rhombohedral BeReWC2 [R-3m] was studied in r²SCAN, where its ΔH_f equals -0.14 eV atom⁻¹.
orthorhombic cadmium silicon diphosphide [Pmc21] was studied in r²SCAN, where its net magnetization equals 0.00 Bohr magnetons per atom.
KCuS [Pnma] was studied in HSE06, where its theoretical minimum direct band gap equals 2.98 eV.
In the lab, Zn2(BO3)(OH) (P21) shows a band gap of 5.33 eV (powder, 295 K, diffuse reflectance). Within DD-r2SCANH with spin-orbit coupling, Zn2(BO3)(OH) [P21] is found to have a theoretical energy band gap of 7.13 eV.